Q: What does GW (G₀W₀@PBEsol) give for AgCN (space group R3m) (+1% biaxial strain in the (11-20) plane, other dimensions held)?
A: The computed smallest valence-to-conduction band gap at the same k-point is 6.107 eV.

Q: What does DD-PBE0 give for keatite (O2Si) (+1.5% uniaxial strain along [001])?
A: The computed smallest valence-to-conduction band gap at the same k-point is 10.16 eV.
Experimentally, unstrained O2Si (P42/mnm) has an optical gap of 8.75 eV (single crystal, 290 K, optical absorption threshold).

Task: estimate the HSE06+D3(BJ) result for C6Cl4S4 (space group P2_1/c) (-1.2% uniaxial strain along [001]).
Answer: computed smallest valence-to-conduction band gap at the same k-point 2.032 eV, directional harmonic mean hole mass ⟨1/m_h*⟩⁻¹ 2.674 m₀, E(ε) − E(0) -0.010 meV per atom and uniaxial stress σ (positive in tension) -0.039 GPa

Q: What does QSGW give for C6HfSi4Zr (space group Cm) (+2% biaxial strain in the (001) plane)?
A: The computed smallest valence-to-conduction band gap at the same k-point is 1.293 eV.

Q: What does rMGGAC give for CdMgS2 (space group P4/mmm)?
A: The computed smallest valence-to-conduction band gap at the same k-point is 2.706 eV.

Task: estimate the LDA result for CS2 (space group Pbcn) (at 1 GPa).
Answer: computed smallest valence-to-conduction band gap at the same k-point 2.676 eV

Task: estimate the HSEsol result for SrCd2N2 (space group P-3m1).
Answer: computed smallest valence-to-conduction band gap at the same k-point 0.490 eV

Q: What does HSE give for B-O5Ta2 (+2.25% uniaxial strain along [100], other dimensions held)?
A: The computed smallest valence-to-conduction band gap at the same k-point is 4.647 eV, the E(ε) − E(0) is 5.705 meV per atom and the uniaxial stress σ (positive in tension) is 7.146 GPa.
As measured, unstrained O5Ta2 (Amm2) has a band gap of 4.0 eV (powder, diffuse reflectance).

Task: estimate the r2SCAN+rVV10 result for As3Ga4InP2 (space group Imm2) (-1.5% biaxial strain in the (001) plane).
Answer: computed smallest valence-to-conduction band gap at the same k-point 1.042 eV

Task: estimate the DD-RSH-CAM result for NbO6Rb2Ta (space group Imm2) (+2.25% shear strain between [010] and [100]).
Answer: computed smallest valence-to-conduction band gap at the same k-point 4.776 eV

Q: What does HSE give for Ga5P3As2 (space group C2) (+1.12% shear strain between [010] and [001])?
A: The computed smallest valence-to-conduction band gap at the same k-point is 2.105 eV, the E(ε) − E(0) is 0.568 meV per atom and the shear stress component is 0.749 GPa.
In the lab, GaP0.6As0.4 (alloy, F-43m) shows a smallest direct gap of 2.16 eV (polycrystal, 1e+17 carriers per cm³, 300 K, electroreflectance).

Q: What does PBE0 give for Cd6PbS2Te8Zn3 (space group P1)?
A: The computed smallest valence-to-conduction band gap at the same k-point is 2.202 eV.

Task: estimate the r2SCAN+D3(BJ) result for Se (space group C2/c) (-0.5% biaxial strain in the (001) plane).
Answer: computed smallest valence-to-conduction band gap at the same k-point 1.157 eV
In the lab, unstrained Se (P3221) shows a smallest direct gap of 1.95 eV (at an unstated temperature).

Task: estimate the GW (G₀W₀@r2SCAN) result for HgI (space group I4/mmm) (-3% biaxial strain in the (001) plane, other dimensions held).
Answer: computed smallest valence-to-conduction band gap at the same k-point 2.995 eV

Q: What does TASK give for Au2K2Se4Ti (space group C222)?
A: The computed smallest valence-to-conduction band gap at the same k-point is 1.915 eV.

Q: What does r2SCANh give for CN6O (space group Pnma) (at 3 GPa)?
A: The computed smallest valence-to-conduction band gap at the same k-point is 4.445 eV and the median energy of optical transitions is 7.533 eV.